Q: What does DD-r²SCANH give for Mg3N2 in Ia-3, #206?
A: The theoretical band gap is 3.5 eV.
Experiment gives it a band gap of 2.8 eV.

Task: estimate the DFT-HSE06 result for beta-NNbO.
Answer: lattice thermal conductivity in its best direction at 300 K by the Boltzmann equation in HSE06 21.20 W/(m K)

Q: What does r²SCAN+rVV10 give for B2S2O9 in C2?
A: The formation energy is -1.8 eV per atom.

Task: estimate the r²SCAN+rVV10 result for CuKTe in P6_3/mmc, #194.
Answer: density 4.56 g/cm³, energy above competing phases 2 meV/atom and cohesive energy 3.21 eV/atom

Q: What does AMSET (on r²SCAN's bands) give for carlfriesite (CaO8Te3)?
A: The mobility of electrons in the photodiode is 47.8 cm²/(V s) and the mobility of holes in the photodiode is 11.1 cm²/(V s).

Q: What does r²SCAN+U give for BaMn2O9P2 in Pnma, #62?
A: The density is 4.02 g/cm³ and the energy above competing phases is 28 meV/atom.

Q: What does DFT-r2SCAN give for the (102) surface of Mg2SnSiN4 in I-42m?
A: The surface energy is 1.9 J/m².

Q: What does DFT-r2SCAN give for Ho6Cu16Al7 in Fm-3m?
A: The bulk modulus is 105 GPa.

Q: What does DFT-PBEsol give for Be2MgTe3 in Imm2, #44?
A: The volume is 25 Å³ per atom.

Q: What does DFT-HSE06 give for Mg4Nb2O9 in P2_1/c, #14?
A: The electronic permittivity is 3.97, the lowest optical vibration at Γ is -77 cm⁻¹ and the highest vibration at Γ, with the longitudinal shift is 852 cm⁻¹.

Task: estimate the r²SCAN+rVV10 result for CuSi4Zr2 in Cmcm, #63.
Answer: volume 16 Å³ per atom

Q: What does DFT-r2SCAN give for NSc2(10-14) in R-3m, #166?
A: The surface energy is 1.3 J/m².